With SevenNet-l3i5+D3(BJ) (machine-learned potential), we obtain for BaGeAs₂O₈ [C2/m] ((001)-plane biaxial strain: +0.5%) a volume of 14 Å³ per atom.

Calculations on Ni₂WCu [P4/mmm] with DFT (LDA) yield a DOS near EF (about ±0.2 eV) of 0.532 states/eV per atom and a ⟨vF⟩ of 4.328 10⁵ m/s.

Calculations on Hf₂TiSe₃S₃ [P1] with rVV10 yield a volume of 23 Å³ per atom.

Calculations on Pb4Se2STe [Cm] (+2% uniaxial strain along [001]) with PET-MAD-S 1.6 (machine-learned potential) yield an E_strained − E_unstrained of 1.501 meV per atom and an applied uniaxial stress (σ > 0 for tension) of 0.781 GPa.

Calculations on TaNbMo₂C₂ [P3m1] with DFT (PBEsol) yield a ΔEf of -0.4 eV per atom.

Calculations on AgInAt₄ [I-4] ((001) biaxial strain, ε∥ = +1.6%, ε⊥ = 0) with WC yield a calculated Eg of 1.3 eV.

Experiment gives unstrained GaN (P63mc) a highest zone-centre phonon of 692 cm⁻¹ (300 K, inelastic x-ray scattering). Calculations on wurtzite GaN ((10-10)-plane biaxial strain: +2%) with PBE0 (remark: without LO-TO splitting) yield a top zone-centre optical mode of 680 cm-1.

With DFT (r2SCAN), we obtain for HgZn₂S₃ [P6₃mc] a ΔEf of -0.7 eV per atom.

Calculations on MgTl2SiSe4 [I-42m] (+1% biaxial strain in the (001) plane) with SCAN yield an E_strained − E_unstrained of 0.871 meV per atom and a half-trace of the in-plane stress tensor (compression negative) of 0.564 GPa.

Calculations on CdIrZn₂ [I-4m2] with PET-OMat-S (machine-learned potential) yield a ΔEf of -0.1 eV per atom.

Calculations on TaIrAl [Imma] with optPBE-vdW yield a ΔEf of -0.6 eV per atom.

Calculations on LiO [C2/m] (-1.2% uniaxial deformation along [010]) with PET-OMat-S+D3(BJ) (machine-learned potential) yield an E_strained − E_unstrained of 0.488 meV per atom and an applied uniaxial stress (σ > 0 for tension) of -1.357 GPa.

Calculations on ScRu₃C [Pm-3m] with DFT (r2SCAN) yield a lowest zone-center optical phonon frequency (negative if imaginary) of 138.9 cm-1, an electron-phonon coupling constant λ of 0.208 and a conduction-electron mean free path at room temperature of 11.96 nm.

With DFT (PBEsol), we obtain for CSi₃ [P-6m2] ((0001)-plane biaxial strain: +1.5%) a volume of 15 Å³ per atom.

With hybrid DFT (HSE06), we obtain for RbCs₂TeF [P4/mmm] a ΔEf of -1.8 eV per atom.

Calculations on Rb₂PbSe₂O₈ [R-3m] with r2SCAN-L yield a mh* (harmonic average over directions) of 3.070 m_e.

With HISS, we obtain for rock-salt HgS a DOS near EF (about ±0.2 eV) of 0.287 states/eV per atom and a ⟨vF⟩ of 4.732 10⁵ m/s.

Calculations on TiIrCu [Cmcm] with DFT (PBEsol) yield a volume of 14 Å³ per atom.

Calculations on ScInAl2N4 [P-4m2] (at 2.5 GPa) with DFT (PBEsol) yield a volume of 12 Å³ per atom.

Calculations on Pb₂Zn₂STe₂Se [Pm] with DFT (r2SCAN) yield a conduction-band effective mass of 0.26 m_e.

Calculations on SrHg₂Ge₂ [I4/mmm] with hybrid DFT (HSE06) yield a lowest zone-center optical phonon frequency (negative if imaginary) of -49.97 cm-1.

With BLYP, we obtain for Li2MnSnSe4 [I-4] a largest atomic spin magnetic moment of 4.197 μ_B.

As measured, CaSO4 (Cmcm) has a formation enthalpy of -2.4773 eV/atom (298 K, insoluble form). Calculations on CaSO₄ [I4₁/amd] with DFT (r2SCAN) yield a ΔEf of -2.4 eV per atom.

Calculations on LiSr2AgAs2 [P-6m2] (on the lattice of LiSr2AgP2) with DFT (r2SCAN) yield a mean NN distance of 2.773 Å and an average nearest-neighbor distance at the 3-coordinate As site of 2.535 Å.

With hybrid DFT (HSE06), we obtain for Ca₆Cu₂AuBi₃ [Immm] a ΔEf of -0.6 eV per atom.

Calculations on Nb₅Co [P2/m] with SevenNet-l3i5 (machine-learned potential) yield a volume of 17 Å³ per atom.

Calculations on Sr₂ScO₃Cl [P4/nmm] with MACE-MPA-0 (machine-learned potential) yield a ΔEf of -3.2 eV per atom.

With MACE-MPA-0 (machine-learned potential), we obtain for Li₂Mg₂AlGaO₆ [C2] (remark: without LO-TO splitting) a top zone-centre optical mode of 595 cm-1.

With GAM, we obtain for CdB₂TiO₆ [R-3] a mh* (harmonic average over directions) of 1.209 m_e.

Calculations on BaCdLa2O5 [Immm] with hybrid DFT (HSE06) yield a calculated min. direct gap of 4.008 eV.

Calculations on Li₆S₂Se [I4/mmm] ((001)-plane biaxial strain: +0.75%) with LDA+SOC yield a calculated Eg of 2.9 eV.

With MACE-MPA-0 (machine-learned potential), we obtain for CsCl-type CoGa ((111) biaxial strain, ε∥ = +3%, ε⊥ = 0) (remark: without LO-TO splitting) a top zone-centre optical mode of 197 cm-1.